Computed values

Formula	Symmetry	Case	lab value	Functional	Remark	Result
U3O8	Cmmm	-	U3O8 (Amm2): band gap 1.89 eV (film, UV-vis spectroscopy)	PBEsol+SOC	doubtful	calculated VBM–CBM gap 0.00 eV
NiAuPd3Ag	P-6m2	-	-	AM05	doubtful: it includes the strain energy of another functional's geometry	E_form 0.18 eV atom⁻¹
Cd5BeS2Te4	P3m1	-	-	PET-OMat-S (machine-learned potential)	-	V/N 30.5 Å3/atom
SiHBr3	P63	at 8 GPa	-	PET-OMAD-S+D3(BJ) (machine-learned potential)	without LO-TO splitting	ω_max(Γ) 2270 1/cm
SiNH6F	R3m	0.5 GPa	-	B3PW91	-	calculated VBM–CBM gap 7.06 eV
YCsCl2Br2	R3m	-	-	MACE-MPA-0 (machine-learned potential)	-	V/N 35.3 Å3/atom
Ba2OsBiO6	R-3	-	-	PBEsol	-	magnetization M 0.30 μB per atom
RbCs3OI2	Immm	-	-	LDA	-	V/N 40.8 Å3/atom
Ru3FeCa2Si2P2	Ima2	-	-	PET-OMat-S (machine-learned potential)	-	isotropic shear modulus μ (Hill approximation) 75.61 GPa; E_VRH 185.2 GPa; highest phonon frequency at q = 0 for the cell used in the calculation 397.8 1/cm; energy difference ΔE with respect to the C2 ordered configuration -3.232 meV/atom; Poisson's ratio νH in the Hill approximation 0.225; aggregate compressional wave velocity VP 6.095 km/s
Hf3Co2Ni3	P-62m	-	-	SevenNet-0 (machine-learned potential)	doubtful: it relaxed to a cell whose proportions differ from the given one's by over 8%	elastic constant C44 41.65 GPa; Poisson's ratio νH in the Hill approximation 0.414; aggregate compressional wave velocity VP 4.202 km/s; transverse elastic wave velocity in the polycrystal 1.606 km/s; Debye characteristic temperature from elastic data 220.8 K
SnHfMoS6	P3m1	at 6 GPa	-	rev-vdW-DF2	-	V/N 18.9 Å3/atom
In6K	Pm-3m	-	-	N12	-	N(E) within ~0.2 eV of EF 0.434 states/eV per atom; elastic constant C11 45.41 GPa; elastic constant C12 3.74 GPa; elastic constant C44 -2.44 GPa
FeCr4	I4/m	-	-	MEAM (force field)	-	elastic constant C44 107.5 GPa; Poisson's ratio νH in the Hill approximation 0.272; aggregate compressional wave velocity VP 6.662 km/s; transverse elastic wave velocity in the polycrystal 3.728 km/s; Debye characteristic temperature from elastic data 541.2 K
FeGa	Pm-3m	-	-	WC	doubtful: it includes the strain energy of another functional's geometry	E_form -0.04 eV atom⁻¹
Cu2Ge	P4/nmm	-	-	HSE06	-	N(E) within ~0.2 eV of EF 0.271 states/eV per atom
Hg2Pb3SSe4	R3m	-	-	r2SCAN	-	E_form -0.42 eV atom⁻¹
Co4Mn3	I4mm	-	-	PET-OMat-S (machine-learned potential)	-	isotropic shear modulus μ (Hill approximation) 78.60 GPa; E_VRH 194.6 GPa; E − E(I4/mmm) 62.91 meV/atom; Poisson's ratio νH in the Hill approximation 0.238; aggregate compressional wave velocity VP 5.242 km/s; transverse elastic wave velocity in the polycrystal 3.073 km/s
K4Na2AsBi	P-6m2	-	-	r2SCAN	-	E_form -0.51 eV atom⁻¹
TiCr2AlC2	P63/mmc	+2% uniaxial strain along [0001], other dimensions held	-	PBEsol	-	calculated VBM–CBM gap 0.00 eV
Al3Co2Nb3	P-62m	-	-	r2SCAN	-	E_form -0.28 eV atom⁻¹
Mg2LuAu2Ga2	R-3m	on the lattice of Mg2ScAu2Ga2	-	EV93	-	N(E) within ~0.2 eV of EF 0.357 states/eV per atom
delafossite CuGaO2	-	-	-	r2SCAN	-	E_form -1.51 eV atom⁻¹
Be2C3	Pnnm	-	-	r2SCAN	-	V/N 8.2 Å3/atom
Zn2Ir2La	I4/mmm	sheared by +3.6% between the [100] and [001] axes	-	r2SCAN+SOC	-	calculated VBM–CBM gap 0.00 eV